monoclinic tungsten(VI) oxide (P2_1/c) was studied in rev-vdW-DF2, where its computed least direct gap equals 1.76 eV. Experimentally, it has a smallest direct gap of 3.5 eV (direct optical gap, photoelectrochemical).
cubic chromium mononitride was studied in r2SCAN meta-GGA, where its lattice constant a equals 4.142 Å. Experimentally, CrN (Fm-3m) has a = 4.14 Å (X-ray diffraction).
CoTiO3 (R-3) (on the r2SCAN+U structure) was studied in r2SCAN with its own U and V, where its spin moment of Co equals 2.65 μB. When it is measured, the ordered moment is 3.08 μB (ilmenite, for Co, 1.5 K, neutron powder diffraction).
Within r2SCAN meta-GGA, omeiite (OsAs2) (Pnnm) is found to have a volume of 17.1 Å³/atom. When it is measured, the volume is 16.82 Å³/atom (diffraction).
Within revPBE, α-SnSe (Pnma) is found to have a volume of 30.1 Å³/atom. In experiments on SnSe (Fm-3m), the volume is 27.27 Å³/atom (diffraction).
Within vdW-DF2, 2H-MoSe2 (P63/mmc) is found to have a computed band gap of 0.83 eV. As measured, MoSe2 (P63/mmc) has a band gap of 1.08 eV (2H, 300 K, photocurrent spectroscopy).
Within vdW-DF-cx, TbB4 (P4/mbm) is found to have a formation energy of -0.64 eV/atom.
Within RPBE, C54 TiSi2 (Fddd) is found to have a formation energy of -0.52 eV/atom. Measurements on TiSi2 (Fddd) find a formation enthalpy of -42.9 kcal/mol (orthorhombic).
Within vdW-DF3-opt2, skutterudite rhodium triantimonide is found to have a bulk modulus of 92 GPa. When RhSb3 (Im-3) is measured, the bulk modulus is 95 GPa (skutterudite, powder, 298 K, Birch fit below 10 GPa, B0' fixed at 6, high-pressure XRD).
Within vdW-DF-cx, B1 rubidium bromide (remark: without LO-TO splitting) is found to have a highest zone-center phonon of 87 cm-1. When RbBr (Fm-3m) is measured, the highest zone-centre phonon is 88 cm⁻¹ (film, far-infrared transmission).
Within LAK, tetragonal Zr2Ga (I4/mcm) (remark: in its own antiferromagnetic order) is found to have a magnetic moment of 0.00 μB/atom.
Within AM05, CsSbSe2 (P21/c) is found to have a computed band gap of 1.16 eV.